Simulation summary

- ScAg2O4 [I4_1/a]: MACE-MPA-0 (machine-learned potential) volume 11.8 Å³ per atom
- BaRh3Zn2 [P6/mmm], -2.4% biaxial strain in the (0001) plane: r2SCAN volume 17.5 Å³ per atom
- InPSTe2 [Imm2], at a pressure of 0.5 GPa: r2SCAN volume 27.2 Å³ per atom
- CoRhCl6 [R-3]: r2SCAN volume 20.2 Å³ per atom
- Ta4Mo3 [I4/mmm], +2% uniaxial strain parallel to [100]: r2SCAN-L volume 17.1 Å³ per atom
- MnP-type zirconium monotelluride, at a pressure of 2 GPa: MS-PBEl volume 23.8 Å³ per atom; vs lab value: ZrTe (Pnma) at ambient pressure: volume 24.20 Å³/atom (293 K, diffraction)
- FeCo5Al4 [P4/mmm], at a pressure of 10 GPa: EAM (force field) volume 12.0 Å³ per atom
- Nb4Ru2NiAl9 [P4mm]: r2SCAN volume 15.2 Å³ per atom
- dithallium telluride [P-3m1]: r2SCAN volume 36.4 Å³ per atom; vs lab value: Tl2Te (C2/c): volume 32.68 Å³/atom (293 K, diffraction)
- CGeSi3 [Imm2]: GFN1-xTB (tight binding) volume 17.2 Å³ per atom
- TiZrSnS6 [R3]: rev-vdW-DF2 volume 21.6 Å³ per atom
- BeAg2F4 [I-42m]: r2SCAN volume 13.7 Å³ per atom
- La2Ir3CuGa4 [P-4m2]: HSE06 volume 18.9 Å³ per atom
- Ag8Al3Ga3 [Pm], Pm ordering, 29% unlike pairs: r2SCAN volume 16.8 Å³ per atom
- NiAuSn8 [C222], -3% biaxial strain in the (001) plane: r2SCAN volume 23.1 Å³ per atom
- akimotoite (magnesium metasilicate) [R-3], -1.5% isotropic strain within the (11-20) plane: HSE06 volume 8.5 Å³ per atom; vs lab value: unstrained MgSiO3 (R-3): volume 8.75 Å³/atom (diffraction)